Computed values

Compound & Space group & Case & experiment & Functional & Remark & Volume [Å³/atom] \\
\hline
CaSnCl$_{4}$ & C2/m, monoclinic & - & - & rVV10 & - & 29 \\
Mo$_{3}$WSe$_{12}$ & R$\bar{3}$, rhombohedral & - & - & r²SCAN & - & 22 \\
TaNbV$_{3}$ & Cm, monoclinic & at 12 GPa & - & SevenNet-0 (machine-learned potential) & - & 15 \\
CuPd3Ni4 & R-3m & - & - & MACE-MPA-0 (machine-learned potential) & - & 13 \\
BeMgCd$_{2}$Te$_{4}$ & P$\bar{4}$2m, tetragonal & -0.8% biaxial strain in the (001) plane & - & PET-OMAD-S (machine-learned potential) & - & 30 \\
Hg$_{2}$SeTe & P3m1, trigonal & +2.25% uniaxial strain along [1-100] & - & rev-vdW-DF2 & - & 34 \\
argentic oxide & P4$_{2}$/mmc, tetragonal & - & AgO (C2/c): volume = 13.31 Å³/atom (diffraction) & PBEsol & - & 14 \\
LaY$_{3}$Pd$_{4}$O$_{10}$ & Pm, monoclinic & - & - & PET-MAD-S 1.6 (machine-learned potential) & - & 13 \\
Mn$_{6}$Ga$_{2}$SnSi$_{3}$ & Cmmm, orthorhombic & - & - & HSE06 & doubtful: it relaxed to a cell whose proportions differ from the given one's by over 8% & 16 \\
AsCu$_{3}$ & Pm$\bar{3}$m, cubic & at 3 GPa & AsCu3 (P-3c1) at ambient pressure: volume = 13.48 Å³/atom (diffraction) & rMS-RPBEl & - & 12 \\
Ag$_{2}$ScInS$_{4}$ & I$\bar{4}$, tetragonal & - & - & SCAN0 & - & 24 \\
Zn$_{4}$S$_{3}$Te & Cm, monoclinic & - & - & LDA & - & 21 \\